Simulation summary

- hexagonal close-packed iridium: r²SCAN V/N 14.4 A^3/atom; vs lab value: Ir (Fm-3m): volume = 14.15 Å³/atom (diffraction)